Computed values

Crystal  Symmetry  Case  experiment  Theory  Result
tetragonal CsRbH2  P4/mmm, tetragonal  +2.4% equibiaxial strain in (110)  -  GW (G₀W₀@PBE)  calculated smallest direct gap 4.785 eV
tetragonal MgCd3Te4  I-42m, tetragonal  +0.75% equibiaxial strain in (110)  -  r2SCAN  hole mass (harmonic mean over directions) 0.296 m_e; energy relative to the unstrained cell 0.671 meV/atom; mean in-plane stress, positive in tension 0.487 GPa
orthorhombic C2N2Te2  P2_12_12_1, orthorhombic  under an applied pressure of 4 GPa  -  HSE06+D3  calculated band gap 2.6 eV
tetragonal distrontium iridium tetroxide (Sr2IrO4)  P4/mmm, tetragonal  -2% equibiaxial strain in (100)  unstrained Sr2IrO4 (I41/acd): volume 13.89 Å³/atom (diffraction)  PBEsol  volume 15 Å³/atom
rhombohedral Ir3PbB  R-3m, rhombohedral  -  -  r2SCAN  density 17.60 g/cm³; mean distance to the nearest neighbour 2.310 Å; lattice constant a 5.710 Å; lattice constant c 15.93 Å; mean distance from the Pb site to its 10 nearest neighbours 2.893 Å
orthorhombic Ag2Al  Cmmm, orthorhombic  +1% axial strain along [010] at fixed cross-section  -  PBEsol  density of states within about 0.2 eV of the Fermi level 0.261 states/eV per atom
orthorhombic Sc3SiS2  Immm, orthorhombic  biaxially strained by +1% in the (001) plane, cell otherwise fixed  -  HSE06  density of states within about 0.2 eV of the Fermi level 0.238 states/eV per atom; energy relative to the unstrained cell 2.613 meV/atom; mean in-plane stress, positive in tension 2.243 GPa
CdGa2HfO6  P-6m2  -  -  r2SCAN+rVV10  density of states within about 0.2 eV of the Fermi level 0.098 states/eV per atom